Calculated properties

PBE gives Hf substituting for Ti (site 2 of 2) in KLaTi2O6 [Cm] (1 in 6) an a-axis length of 5.633 Å, a b-axis lattice constant of 5.619 Å, a c-axis lattice parameter of 7.981 Å, an average of the 6 shortest interatomic distances from the doping site of 2.078 Å and a lattice volume change on a per-atom basis of 2.752 %.
HSE06 gives Sr6GaN5 [P63/mcm] a computed energy of the lowest unoccupied state relative to the highest occupied state of 1.169 eV.
optB86b-vdW gives Pd [Fm-3m] (remark: doubtful) a DOS within ~0.4 eV of E_F of 1.577 states/eV per atom.
MACE-MPA-0 (machine-learned potential) gives a neutral Hf interstitial in zinc-blende HfC [F-43m] (32-atom cell, Hf-rich) an energy of formation of 0.69 eV.
PBEsol predicts that a neutral missing tungsten atom in W2NbCN2 [C2, #5] (24-atom cell, chemical potentials of the pure elements) has an energy of formation of 1.84 eV.
PBE+D3(BJ) predicts that a sheet of In2SeS [P3m1] (2 layers) has an electron affinity χ of 4.53 eV.
r²SCAN predicts that the (010) surface of MgSnO2 [P21/m] (3.5 Å film) has an electron affinity χ of 2.74 eV.
PET-OMAD-S+D3(BJ) (machine-learned potential) predicts that a 2D form of MoWS2Te2 [Cm, #8] (thickness 1 layer) has a cleavage energy of 0.84 J/m^2.
PBE predicts that Al4Ni3Pt [P4/mmm, #123] has a volume of 12.8 Å³/atom.
PBE gives a neutral missing carbon atom in Mo3C2P [R32, #155] (24-site supercell) a DOS within ~0.4 eV of E_F of 0.465 states/eV per atom.
vdW-DF2 gives the (100) surface of beta-Ga2O3 [C2/m] (17.9 Å film) an electron affinity χ of 5.25 eV. Experiment gives it an electron affinity of 4 eV (single crystal, (100) face, photoemission spectroscopy).
EAM (force field) gives Mo4W3 [C2/m, #12] a polycrystalline shear modulus in the Voigt-Reuss-Hill approximation of 137.6 GPa, a Hill-averaged Young's modulus of 357.4 GPa, a ν_VRH of 0.298, a polycrystalline longitudinal sound velocity of 5.843 km s⁻¹, a v_t (polycrystal) of 3.133 km s⁻¹ and an elastic-constant Debye temperature T_D of 414.9 K.
PBEsol gives neutral fluorine at an interstitial site in Al10CuLiO16 [P2/m, #10] (28-site supercell) a maximum atomic displacement in the host lattice of 0.174 Å.
PET-OMat-S (machine-learned potential) gives the (111) FeCo3 surface [Pm-3m, #221] (d_slab = 4.0 Å) a surface energy per unit area of 2.14 J/m^2.
PBE+D3(BJ) gives a 2D form of niobium diselenide [P6_3/mmc, #194] (thickness 1 layer) an E_vac − E_F of 4.89 eV.
PBE+rVV10L gives the (001) FeSi-type chromium monosilicide surface (d_slab = 11.4 Å) (remark: doubtful: it includes the strain energy of another functional's geometry) a surface energy per unit area of 2.53 J/m^2.